First-principles data

HfZr4SiN2 [P-6m2], cell parameters taken from Ti4HfSiN2 by DFT-r2SCAN => C33 487.8 GPa, C44 119.0 GPa, VRH Poisson's ratio 0.343, longitudinal wave velocity of the polycrystalline aggregate 6.982 km s⁻¹, transverse elastic wave velocity in the polycrystal 3.410 km s⁻¹, Debye temperature (elastic) 478.9 K
Cs2OsCl2Br4 [I4/mmm] by DFT-HSE06 => largest on-site spin moment 1.646 Bohr magnetons
coesite (silicon(IV) oxide), under biaxial strain of +1.6% in the (010) plane, other dimensions fixed by N12 => calculated band gap E_g 5.89 eV [expt.: unstrained SiO2 (amorphous, fused silica): band gap = 9.0 eV (298 K)]
V2ZrN [P4/nmm] by DFT-PBEsol => incompressibility 220 GPa
Sr2SI2 [R-3m] by PBEsol+D3(BJ) => static ε_r 7.6
ordered V3Te0.5Se0.5 [P-3] by MACE-MPA-0 (machine-learned potential) => cell volume per atom 13.9 Å^3/atom
AlZn2NaSe4 [I-42m] by PET-OMat-S (machine-learned potential) => cell volume per atom 25.4 Å^3/atom
Si7Ge5 [Cm] by DFT-r2SCAN => formation energy per atom 0.43 eV per atom
AgBaF6 [R-3m] by PET-MAD-S 1.6 (machine-learned potential) => C11 82.36 GPa, C12 43.32 GPa, C13 31.07 GPa, C33 124.8 GPa, C44 5.52 GPa
Au2Pd9Mn [P4/mmm] by BEEF-vdW => formation energy per atom -0.13 eV per atom
Sc2SnSe2Te2 [C2], C2-ordered by revTPSS (remark: doubtful: it includes the strain energy of another functional's geometry) => formation energy per atom -1.09 eV per atom
Pd7V [I4/mmm] by DFT-PBEsol => cell volume per atom 14.3 Å^3/atom
dimagnesium silicate (Mg2SiO4) [P-3m1], -1.6% isotropic strain within the (0001) plane by DFT-PBEsol => cell volume per atom 10.2 Å^3/atom [expt.: unstrained Mg2SiO4 (Pnma): volume = 10.34 Å³/atom (diffraction)]
Cu3Ca3As2Sb [P-62m] by HSEsol => calculated direct band gap 0.257 eV
ordered MgSb0.5As1.5 [Cmc21], at a pressure of 1.5 GPa by DFT-HSE06 => conduction-band effective mass 0.36 mₑ
C3NH5Br, ultrathin sheet by DFT-HSE06 => frequency of the lowest Γ-point optical mode (negative values denote imaginary frequencies) 20.14 cm⁻¹
Ca2GeS4 [P21/m] by DFT-r2SCAN => calculated band gap E_g 2.61 eV
AlSe2 [P-1] by PBEsol+D3(BJ) => calculated direct band gap 0.873 eV
Zr4AsP3 [Pm-3m] by DFT-HSE06 (remark: doubtful) => electronic DOS in a window of about ±0.2 eV centered on the Fermi energy 0.353 states/eV per atom
SnCoCuAg [Pmmm], applied [010]–[100] shear of +1.5% by DFT-HSE06 => frequency of the lowest Γ-point optical mode (negative values denote imaginary frequencies) 73.49 cm⁻¹
hexagonal triberyllium dinitride, +1.5% isotropic strain within the (0001) plane by DFT-r2SCAN => conduction-band effective mass 0.35 mₑ
Tl2Se [P-3m1] by WC => C33 21.59 GPa, C44 19.47 GPa, VRH Poisson's ratio 0.306, longitudinal wave velocity of the polycrystalline aggregate 2.045 km s⁻¹, transverse elastic wave velocity in the polycrystal 1.081 km s⁻¹, Debye temperature (elastic) 114.1 K
TaMoTiSe6 [P3m1] by rVV10 => incompressibility 43 GPa
HfWS2Se2 [P3m1] by MACE-MPA-0 (machine-learned potential) (remark: doubtful: it includes the strain energy of another functional's geometry) => formation energy per atom -0.90 eV per atom
Hf3S4Te2 [P3m1] by v2-sregTM => electronic DOS in a window of about ±0.2 eV centered on the Fermi energy 0.226 states/eV per atom
La2S2Te [Immm] by DFT-HSE06 => calculated direct band gap 3.022 eV
Ruddlesden–Popper SRO327 [I4/mmm], -1.6% isotropic strain within the (001) plane by MACE-MPA-0 (machine-learned potential) => cell volume per atom 13.3 Å^3/atom [expt.: unstrained Sr3Ru2O7 (I4/mmm): volume = 12.96 Å³/atom (diffraction)]
Ga3Al2P4As [R3m] by PET-OMAD-S (machine-learned potential) => cell volume per atom 20.7 Å^3/atom
SbAlBr6 [C2/m] by PET-OMat-S+D3(BJ) (machine-learned potential) => frequency of the lowest Γ-point optical mode (negative values denote imaginary frequencies) 19.82 cm⁻¹
Sb2Se3, sheet by DFT-r2SCAN => a 3.995 Å, b 10.88 Å, average nearest-neighbor distance 2.655 Å, thickness t measured between outermost atomic centres 5.589 Å
B4NP2As [P3m1], at a pressure of 7.5 GPa by DFT-r2SCAN => a 3.071 Å, c 10.16 Å, density 3.884 g/cm^3, average nearest-neighbor distance 1.815 Å, distance from phosphorus to the closest atom in its first coordination shell 1.893 Å, longest P–X distance (X = first-shell neighbor) 1.950 Å
ZrTaHf6 [Amm2] by MACE-MPA-0 (machine-learned potential) (remark: doubtful: it relaxed to a cell whose proportions differ from the given one's by over 8%) => formation energy per atom 0.10 eV per atom